Crystal, Space group, Case, Functional, Remark, Result, lab value
Co4ZrSrAs4, C2/m, spins alternating (110) planes, PBE, -, "near-Fermi-level density of states (DOS, window half-width ≈ 0.2 eV) 1.178 states/eV per atom; maximum site-projected spin moment 0.001 Bohr magnetons", -
NiCo3Si8, Pm-3m, -, PBEsol, -, G_VRH 78.83 GPa; E_VRH 207.7 GPa; C11 253.4 GPa; C12 157.9 GPa; C44 110.3 GPa, -
AlGaSb2, P3m1, -, PET-MAD-S 1.6 (machine-learned potential), -, G_VRH 29.25 GPa; E_VRH 73.57 GPa; C11 93.85 GPa; C12 34.59 GPa; C13 22.21 GPa; C33 109.3 GPa, -
MoTa2S8, Cmmm, -, r2SCAN+rVV10, -, "near-Fermi-level density of states (DOS, window half-width ≈ 0.4 eV) 0.502 states/eV per atom", -
GeZr4O10, I4/mmm, -, MACE-MPA-0 (machine-learned potential), without LO-TO splitting, highest phonon wavenumber at q = 0 (without LO–TO splitting) 650 cm-1, -
AgNaGeS3, P21, -, PET-MAD-S 1.6 (machine-learned potential), -, volume 24 Å3/atom, -
SnO, Cmce, -, rev-vdW-DF2, -, formation energy per atom -1.3 eV per atom, "SnO (P4/nmm): formation enthalpy = -285.8 kJ/mol, or -1.481 eV/atom (298 K)"
C15 Al2Sr, -, -, r²SCAN, -, formation energy per atom -0.3 eV per atom, -
Si3Sn, P-4m2, +0.8% biaxial strain in the (001) plane, PBE, -, E_strain 1.124 meV atom⁻¹; average in-plane stress (tensile positive) 0.990 GPa, -
ε-FeSi, -, -1% biaxial strain in the (111) plane, PBE0, -, theoretical lowest direct bandgap 2.264 eV, "unstrained FeSi (cubic FeSi (B20), P213): smallest direct gap = 0.07 eV (single crystal, 7 K, spectroscopic ellipsometry)"
ilmenite-type TiMgO3, -, -, LDA, doubtful: it includes the strain energy of another functional's geometry, formation energy per atom -3.2 eV per atom, "formation enthalpy = -1572 kJ/mol (powder, 298 K, quoted from thermochemical tables)"
CrFeCoCu, F-43m, -, PBEsol, doubtful, mass density 8.350 g/cm3; average nearest-neighbour interatomic distance 2.459 Å; ⟨d⟩ from the Cu site to its 8 NNs 2.459 Å, -
Cs2TaNbO6, Pmm2, -, PBE, -, static dielectric constant 28, -
V2STe2, P-6m2, +3.6% shear strain between [1-100] and [11-20], PBEsol, -, average nearest-neighbour interatomic distance 2.479 Å; shortest bond length from S to its first coordination sphere 2.166 Å; largest S–ligand distance in the first coordination shell 2.171 Å, -
CuO, P63mc, at 2.5 GPa, r²SCAN, doubtful: it includes the strain energy of another functional's geometry, enthalpy relative to the P63/mmc phase -126.3 meV atom⁻¹, -
Cu2CaSi2, I4/mmm, -, PBEsol, -, volume 16 Å3/atom, volume = 16.32 Å³/atom (diffraction)
perovskite TiFeO3, Pnma, -1% biaxial strain in the (100) plane, PBEsol, not the ground state, magnetization M 0.8 μ_B/atom, -
W3Ti4MoSi8, Pm, +0.8% biaxial strain in the (010) plane, SevenNet-l3i5 (machine-learned potential), -, volume 15 Å3/atom, -
Sn2CdAu, P-3m1, -, PET-OMat-S (machine-learned potential), -, lowest optical-branch frequency at the BZ center (negative for an imaginary mode) 40.72 cm-1, -
Ti2CN, P4/mmm, +0.8% uniaxial strain along [100], PET-MAD-S 1.6 (machine-learned potential), -, lowest optical-branch frequency at the BZ center (negative for an imaginary mode) 250.1 cm-1, -
C15 ZrV2, Fd-3m, -, PBEsol, -, mass density 6.721 g/cm3; average nearest-neighbour interatomic distance 2.712 Å; a-axis lattice constant 7.254 Å; ⟨d⟩ from the V site to its 6 NNs 2.565 Å, "density = 6.4 g/cm³, a = 7.44 Å (hydrogen-free compound)"
GaGeSiO6, P2, +0.75% biaxial strain in the (010) plane, MACE-MPA-0 (machine-learned potential), -, E_strain 0.300 meV atom⁻¹; average in-plane stress (tensile positive) 0.380 GPa, -
beta-SnTe, -, -, r²SCAN, -, volume 32 Å3/atom, volume = 31.11 Å³/atom (diffraction)
H2ZrMoO6, R-3, -, PBE, -, hole effective mass (harmonic mean over directions) 0.710 m_0, -
Li4Rh2CdPb, R3m, -, MACE-MPA-0 (machine-learned potential), -, formation energy per atom -0.3 eV per atom, -
VHfO4, I-4m2, started as Imm2, PBEsol, -, magnetization M 0.2 μ_B/atom, -
Zr2HfN3, C2/m, -, SevenNet-0 (machine-learned potential), -, lowest optical-branch frequency at the BZ center (negative for an imaginary mode) 88.51 cm-1, -
Hf4CN3, C2/m, -, r²SCAN, -, "near-Fermi-level density of states (DOS, window half-width ≈ 0.2 eV) 0.259 states/eV per atom", -
Nb2CuAl, Pmmm, +0.5% biaxial strain in the (001) plane, r²SCAN, -, "near-Fermi-level density of states (DOS, window half-width ≈ 0.2 eV) 0.602 states/eV per atom; E_strain 0.722 meV atom⁻¹; average in-plane stress (tensile positive) 1.353 GPa", -
A-La2O3, -, "+3% biaxial strain in the (0001) plane, other dimensions held", r²SCAN, -, lowest optical-branch frequency at the BZ center (negative for an imaginary mode) 94.01 cm-1; one-third of the trace of the high-frequency dielectric tensor 4.419; isotropically averaged refractive index n(λ → ∞) 2.102; birefringence n∥ − n⊥ relative to the optic axis -0.011, "unstrained La2O3 (P-3m1): electronic permittivity = 4 (from refractive index squared), refractive index = 2"
HgMgH3F, Amm2, at 2 GPa, HSEsol, -, theoretical lowest direct bandgap 1.579 eV, -
GaInHgSe4, Aem2, -, LDA, -, volume 26 Å3/atom, -